Calculated properties

intermetallic IrAl3(001) slab (space group Cmcm), 12.7 Å thin film by PBEsol -> work function 4.28 eV
chalcopyrite cadmium silicon diarsenide by HSEsol -> calculated widest gap near the Fermi level 1.361 eV, calculated gap between filled and empty levels 1.361 eV; vs experiment: band gap = 1.55 eV (chalcopyrite, at Γ)
intermetallic WCoPt2 (space group I4/mmm) by HSE06 -> calculated band gap 0.00 eV
trizinc divanadate (space group R-3m) by HISS -> bulk modulus 141 GPa; vs experiment: Zn3V2O8 (Cmce): bulk modulus = 120 GPa (298 K, X-ray diffraction)
Se2Te, freestanding sheet by HSE06 -> electron affinity 5.07 eV
niobium gallium carbide MAX phase (space group P6_3/mmc), Sn(Ga) center, 1-in-8 replacement by r2SCAN -> substitution energy 0.48 eV
zirconium trisulphide (space group P2_1/m) by DD-RSH-CAM -> calculated widest gap near the Fermi level 2.280 eV, calculated gap between filled and empty levels 2.280 eV; vs experiment: band gap = 1.91 eV
OI-hafnium dioxide by HISS+SOC -> calculated smallest direct gap 7.010 eV; vs experiment: HfO2 (phase not stated): smallest direct gap = 5.9 eV
intermetallic Ti3WZn2 (space group P4/mmm), Au(Zn) center, 1-in-8 replacement by r2SCAN -> density of states within about 0.4 eV of the Fermi level 0.839 states/eV per atom
intermetallic Pd2Cu3Ga8(010) slab (space group Cmmm), 6.1 Å thin film by optPBE-vdW -> work function 4.67 eV
tantalum niobium germanide (Ta2NbGe2) (space group P4/mbm) by SevenNet-0 (machine-learned potential) -> energy of formation -0.37 eV/atom
CGa3NP2Si (space group Pm) by B3LYP -> calculated band gap 1.79 eV
intermetallic Pd2AgSn (space group P4/mmm), neutral Pd(i) center, 32 atoms per supercell by r2SCAN -> density of states within about 0.4 eV of the Fermi level 0.443 states/eV per atom
MgRhCuSn (space group F-43m) by SevenNet-l3i5 (machine-learned potential) -> lowest optical phonon at the zone centre (negative if imaginary) 80.23 cm⁻¹
tantalum tungsten molybdenum nitride (TaW3Mo2N6) (space group Cm), neutral Ta(W) center (site 3 of 3), 36 atoms per supercell by PBEsol -> density of states within about 0.4 eV of the Fermi level 0.463 states/eV per atom
intermetallic ScHf2Pt2 (space group P4/mbm), Mg(Sc) center, 1-in-6 replacement by PBEsol -> density of states within about 0.4 eV of the Fermi level 0.863 states/eV per atom
β-AuTi3, Pb(Au) center, 1-in-8 replacement by OFR2 (remark: doubtful: it includes the strain energy of another functional's geometry) -> substitution energy 0.98 eV
lanthanum iron aluminum oxide (La2FeAlO6) (space group I4/m), (100)-oriented surface, 10.8 Å thin film by HISS (remark: not the ground state) -> ionization energy 7.19 eV
4H-metallic silver (space group P6_3/mmc), Ni(Ag) center (site 1 of 2), 1-in-36 replacement by HSE06 -> density of states within about 0.4 eV of the Fermi level 0.243 states/eV per atom
C2SiTa(010) slab (space group Cm), 8.1 Å thin film by HSEsol -> density of states within about 0.2 eV of the Fermi level 0.261 states/eV per atom
zirconium molybdenum nitride (Zr3Mo3N4) (space group R32), vanadium atom occupying a Zr lattice site, 1-in-12 replacement by SevenNet-l3i5 (machine-learned potential) -> substitution energy 0.68 eV
intermetallic Ir2CoNiAl4 (space group P4/mmm), Fe(Ni) center, 1-in-4 replacement by BLYP -> density of states within about 0.4 eV of the Fermi level 0.377 states/eV per atom, spin polarisation near the Fermi level 10.39 %, net spin moment of the cell 2.45 μB, largest spin moment on one atom 0.522 μB
potassium strontium chromium oxide (K2SrCr2O8) (space group R-3m), neutral Sr(K) center, 26 atoms per supercell by PBEsol (remark: doubtful: the cell's symmetry or starting geometry may have kept it from a lower structure) -> net spin moment of the cell 1 μB, largest spin moment on one atom 0.342 μB
Mn2IrNi3Ga2 (space group P-4m2), Li substituting for Ni (site 2 of 3), 1 in 12 by PBEsol -> lattice constant a 3.864 Å, lattice constant c 6.544 Å, mean distance from the doped site to its 12 nearest neighbours 2.593 Å, change in volume per atom 0.433 %